DFT results

A Sc substitutional on Y in YAG (Y3Al5O12) (Ia-3d) (site fraction 1/12) was studied in HSE06+SOC, where its calculated widest gap near the Fermi level equals 6.183 eV and its calculated gap between filled and empty levels equals 6.183 eV. In experiments on undoped Y3Al5O12 (Ia-3d), the band gap is 8.0 eV.
Within DFT-HSE06, a neutral K interstitial in KCaAs (P4/nmm) (24-atom supercell) is found to have a calculated widest gap near the Fermi level of 1.949 eV and a calculated gap between filled and empty levels of 0.000 eV.
Pb3SnS4 (Pm) was studied in DFT-HSE06, where its calculated widest gap near the Fermi level equals 0.520 eV and its calculated gap between filled and empty levels equals 0.520 eV.
Within DFT-PBEsol, a neutral Cl vacancy in RbMgCl3 (Pm-3m) (40-atom cell) is found to have a calculated widest gap near the Fermi level of 3.443 eV and a calculated gap between filled and empty levels of 0.199 eV.
A neutral H interstitial defect in NaBe4As3 (P4/mmm) (64-atom supercell) was studied in DFT-HSE06, where its calculated widest gap near the Fermi level equals 0.682 eV, its calculated gap between filled and empty levels equals 0.682 eV and its net spin moment of the cell equals 1 μB.
Within DFT-HSE06, a Sn substitutional on Nb in KNaEuNbO5 (P4/nmm) (site fraction 1/4) (remark: doubtful) is found to have a calculated widest gap near the Fermi level of 3.195 eV.
Pb3O4 (P42/mbc) was studied in DFT-HSE06, where its calculated widest gap near the Fermi level equals 2.069 eV and its calculated gap between filled and empty levels equals 2.069 eV. Experimentally, it has a band gap of 2.1 eV (n-type).
A Si substitutional on As in Rb2SrCaAs2 (P-4m2) (site fraction 1/8) was studied in DFT-HSE06, where its calculated widest gap near the Fermi level equals 0.842 eV, its calculated gap between filled and empty levels equals 0.842 eV and its net spin moment of the cell equals 1 μB.
NaLi2InF6 (R3) was studied in AM05, where its calculated widest gap near the Fermi level equals 5.294 eV and its calculated gap between filled and empty levels equals 5.294 eV.
A Ca substitutional on Sr (3-fold site) in Sr2ZnAsBi (P-1) (site fraction 1/12) was studied in DFT-HSE06, where its calculated widest gap near the Fermi level equals 0.602 eV and its calculated gap between filled and empty levels equals 0.602 eV.
Within DFT-HSE06, a neutral Br vacancy (site 2 of 2) in K2ScTlBr6 (R3) (30-atom cell) (remark: doubtful: the cells may differ in a second way, such as a distortion that only some of them made, so their differences needn't come from the stated change) is found to have a calculated widest gap near the Fermi level of 3.750 eV.
MoGe5N8 (Pmna) (two widely spaced dopants) was studied in HISS (remark: doubtful), where its calculated widest gap near the Fermi level equals 1.558 eV.